Calculated properties

Within r²SCAN+rVV10, FeHfP [Pnma, orthorhombic] is found to have a largest atomic moment of 2.09 μB, a magnetisation of 0.00 T, a size of the spin polarisation at Fermi level of 0.00 % and a lead of parallel spins over the best other order of -37 meV per magnetic atom.
CrO [Pmmn, orthorhombic] was studied in r²SCAN+U, where its largest atomic moment equals 2.99 μB and its magnetisation equals 0.00 T.
In the lab, BiNiO3 (P-1) shows an ordered moment of 1.76 μB (for Ni, 5 K, neutron powder diffraction). BiNiO3 [P-1] was studied in r²SCAN+U+rVV10, where its largest atomic moment equals 1.66 μB, its magnetisation equals 0.00 T and its lead of parallel spins over the best other order equals -62 meV per magnetic atom.
La4AgO7 [C2/m] was studied in DFT-HSE06, where its largest atomic moment equals 0.30 μB and its magnetisation equals 0.00 T.
Ag2ZrF7 [C2/c] was studied in r²SCAN+rVV10 (remark: the magnetic order is undecided), where its largest atomic moment equals 0.32 μB, its magnetisation equals 0.10 T and its lead of parallel spins over the best other order equals 0.0 meV per magnetic atom.
Within DFT-r2SCAN, Fe$_8$Co$_3$ZnO$_{16}$ [P1, triclinic] is found to have a largest atomic moment of 3.83 μB, a magnetisation of 0.76 T and a lead of parallel spins over the best other order of -244 meV per magnetic atom.
Ag$_8$Cu$_8$Hg$_8$Ge$_7$MoS$_{32}$ [I$\bar{4}$, tetragonal] was studied in DFT-r2SCAN (remark: the magnetic order is undecided), where its largest atomic moment equals 1.05 μB, its magnetisation equals 0.02 T and its lead of parallel spins over the best other order equals 0.0 meV per magnetic atom.
Within r²SCAN+rVV10, ZrCoF$_6$ [R$\bar{3}$, rhombohedral] is found to have a largest atomic moment of 2.62 μB, a magnetisation of 0.00 T and a lead of parallel spins over the best other order of -1 meV per magnetic atom.